DFT results

According to DFT (r2SCAN), Ta₃Re₂C(211) surface (P4₁32) has a surface energy of 3.0 J/m^2.
At the DFT (r2SCAN) level, GdAlO₃ (gadolinium aluminate) (Pnma) shows a bulk modulus B of 134 GPa. In experiments on GdAlO3 (orthorhombic perovskite, Pnma), the bulk modulus is 191 GPa (single crystal, single-crystal XRD).
At the DFT (r2SCAN) level, Lu₃Mg₂GaGe₂O₁₂ (P1) shows a volume of 10 Å3/atom.
According to DFT (r2SCAN), CdGa₃₉N₄₀ (I-4) has a ΔH_f of -0.6 eV per atom.